Calculated properties

Q: What does MS-B86bl give for Co5Cu4 (I4/mmm, tetragonal) (remark: doubtful: it includes the strain energy of another functional's geometry)?
A: The ΔHf is 0.06 eV atom⁻¹.

Task: estimate the HSE result for Mg2PbH6 (P-31m, trigonal).
Answer: ΔHf 0.05 eV atom⁻¹

Q: What does r²SCAN give for BaTaP2 (R-3m, rhombohedral)?
A: The ΔHf is -0.92 eV atom⁻¹.

Q: What does HSE give for MgCrRh2 (P4/mmm)?
A: The ΔHf is -0.38 eV atom⁻¹.

Task: estimate the MACE-MPA-0 (machine-learned potential) result for Pb2HfZrO6 (P4/mmm).
Answer: ΔHf -2.62 eV atom⁻¹

Task: estimate the r²SCAN result for Fr9Bi2Sb (Immm, orthorhombic).
Answer: ΔHf -0.43 eV atom⁻¹

Q: What does GGA-PBEsol give for TaAu3 (Fm-3m, cubic)?
A: The ΔHf is 0.00 eV atom⁻¹.

Q: What does optB88-vdW give for Pd2Te3 (R-3m, rhombohedral)?
A: The ΔHf is -0.22 eV atom⁻¹.

Task: estimate the optB88-vdW result for OsTe2Br12 (C2/m, monoclinic) (remark: doubtful: it includes the strain energy of another functional's geometry).
Answer: ΔHf -0.56 eV atom⁻¹

Q: What does r2SCAN+rVV10 give for NbMn2S6 (C2/m, monoclinic)?
A: The ΔHf is -0.99 eV atom⁻¹.

Q: What does HSE give for UCuSb (P63/mmc, hexagonal) (remark: doubtful: it includes the strain energy of another functional's geometry)?
A: The ΔHf is -0.37 eV atom⁻¹.

Q: What does r²SCAN give for Ta6Pd7 (R-3m)?
A: The ΔHf is -0.15 eV atom⁻¹.

Q: What does rVV10 give for CCl3F (Pnma, orthorhombic)?
A: The ΔHf is -0.69 eV atom⁻¹.

Q: What does r²SCAN give for GaAl4B3As8 (Cm, monoclinic)?
A: The ΔHf is -0.21 eV atom⁻¹.

Task: estimate the r²SCAN result for TaTiNbMo3 (P21/m, monoclinic).
Answer: ΔHf -0.09 eV atom⁻¹

Task: estimate the r²SCAN result for Cs4Ag2PBi (Amm2, orthorhombic).
Answer: ΔHf -0.42 eV atom⁻¹

Q: What does GGA-PBEsol give for MgCd3S4 (R-3m, rhombohedral)?
A: The ΔHf is -0.77 eV atom⁻¹.

Task: estimate the MACE-MPA-0 (machine-learned potential) result for Ni5Cu4Sn2Sb (P3m1).
Answer: ΔHf 0.01 eV atom⁻¹

Task: estimate the HSE result for A15 niobium-three-tin.
Answer: ΔHf -0.28 eV atom⁻¹
As measured, NbSn0.3333 (alloy, Pm-3n) has a formation enthalpy of -21.59 kJ/mol (298 K, Knudsen effusion mass spectrometry at high temperature).

Q: What does GGA-PBEsol give for PbGe3C2 (P3m1, trigonal)?
A: The ΔHf is 0.81 eV atom⁻¹.

Q: What does PET-MAD-S 1.6 (machine-learned potential) give for MoPt4 (I4/m)?
A: The ΔHf is -0.29 eV atom⁻¹.

Q: What does GGA-PBEsol give for Fe3Al4 (I4/mmm, tetragonal)?
A: The ΔHf is -0.29 eV atom⁻¹.

Q: What does MACE-MPA-0 (machine-learned potential) give for CoRu8 (I4/mmm)?
A: The ΔHf is 0.14 eV atom⁻¹.

Task: estimate the PET-OMat-S (machine-learned potential) result for Ir8Cu (I4/mmm, tetragonal).
Answer: ΔHf 0.07 eV atom⁻¹

Task: estimate the GGA-PBEsol result for Zn5S2Se2Te (R3m, rhombohedral).
Answer: ΔHf -0.40 eV atom⁻¹

Q: What does r²SCAN give for Mg2TaS3 (P-3m1, trigonal)?
A: The ΔHf is -1.16 eV atom⁻¹.

Q: What does r²SCAN give for ZrGe3O8 (C2/m, monoclinic)?
A: The ΔHf is -2.26 eV atom⁻¹.

Task: estimate the PET-OMat-S (machine-learned potential) result for SnPtS4 (Imma, orthorhombic).
Answer: ΔHf -0.40 eV atom⁻¹

Task: estimate the SevenNet-0 (machine-learned potential) result for TiMoPt4Ag2 (P-4m2, tetragonal).
Answer: ΔHf -0.30 eV atom⁻¹

Q: What does AM05 give for TaTiCo3Al3 (Pmm2) (remark: doubtful: it includes the strain energy of another functional's geometry)?
A: The ΔHf is -0.27 eV atom⁻¹.

Task: estimate the HSE06+D3(BJ) result for C17H10N5O8Te4 (P-1, triclinic) (remark: doubtful: it includes the strain energy of another functional's geometry).
Answer: ΔHf 0.01 eV atom⁻¹

Q: What does rVV10 give for 2H-niobium(IV) sulfide (P63/mmc, hexagonal) (started as trigonal prismatic (2H))?
A: The ΔHf is -1.16 eV atom⁻¹.
As measured, NbS2 (phase not stated) has a formation enthalpy of -356 kJ/mol (298.15 K).